Task: estimate the r²SCAN+D3(BJ)-ATM+SOC result for tetragonal YSi2 (+1.5% [100] uniaxial strain).
Answer: density of states N(E) averaged over approximately E_F ± 0.2 eV 0.418 states/eV per atom, E_strain 1.105 meV per atom and axial stress under uniaxial loading (tensile positive) 1.061 GPa

Task: estimate the r²SCAN+D3(BJ)-ATM result for Al2PtTi [Fm-3m].
Answer: density of states N(E) averaged over approximately E_F ± 0.2 eV 0.453 states/eV per atom, average electron speed at the Fermi level 4.302 10⁵ m/s, spin polarization P close to the Fermi level 81.46 % and largest atomic spin magnetic moment 1.596 μB

Q: What does HSE12s give for Zr2O [P-3m1] (remark: without LO-TO splitting)?
A: The top zone-centre optical mode is 423 cm-1.

Task: estimate the PET-MAD-S 1.6 (machine-learned potential) result for Zr8AgAuIn2 [C2/m] (+3% biaxial strain in the (001) plane).
Answer: E_strain 1.570 meV per atom and average in-plane stress (σ_xx + σ_yy)/2 (tensile > 0) 0.349 GPa

Task: estimate the HISS+SOC result for SrLiAs [P-6m2].
Answer: calculated band-gap energy 1.36 eV

Task: estimate the LDA result for MgGeO3 [R32] (remark: doubtful).
Answer: hole effective mass (harmonic mean over directions) 2.505 m₀

Task: estimate the HSE06 result for AlLiI4 [I-4] (-1% equibiaxial strain in (100)).
Answer: lowest zone-center optical phonon frequency (negative if imaginary) 25.26 cm-1

Q: What does HSE06 give for SnCu2SiO6 [Pmm2] (applied [100]–[010] shear of +2.25%) (remark: not the ground state)?
A: The largest atomic spin magnetic moment is 0.773 μB, the E_strain is 0.357 meV per atom and the σ_shear is 0.383 GPa.

Task: estimate the LAK result for Y3CuN2S2 [P-4m2].
Answer: calculated E_g (direct) 1.184 eV

Q: What does PBEsol give for Ti2CSi [Imm2] (remark: doubtful: the cells may differ in a second way, such as a distortion that only some of them made, so their differences needn't come from the stated change)?
A: The λ_e-ph is 0.823 and the average distance an electron travels between collisions at 300 K is 2.052 nm.

Q: What does OFR2 give for NiIrSi4 [R-3m]?
A: The calculated band-gap energy is 0.00 eV.

Q: What does PBEsol give for Sn2CdBaTe4 [P2/m]?
A: The calculated band-gap energy is 0.00 eV.

Q: What does SevenNet-l3i5 (machine-learned potential) give for Fe2LaSiP [I4mm]?
A: The stiffness matrix element C44 is 62.43 GPa, the ν_H is 0.285, the longitudinal sound speed in the polycrystalline material is 5.283 km/s, the polycrystalline shear wave velocity is 2.897 km/s and the θ_D from elastic constants is 382.0 K.

Task: estimate the rVV10 result for SnHf3Se6Te2 [P2/m].
Answer: formation energy per atom -0.91 eV/atom

Task: estimate the PET-OMAD-S (machine-learned potential) result for ZrOSe [P4/nmm].
Answer: bulk modulus B_0 155 GPa

As measured, InFeCo2 (Fm-3m) has a volume of 11.67 Å³/atom (diffraction).
Q: What does SevenNet-0 (machine-learned potential) give for Heusler InFeCo2 [Fm-3m]?
A: The cell volume per atom is 13.3 Å³ per atom.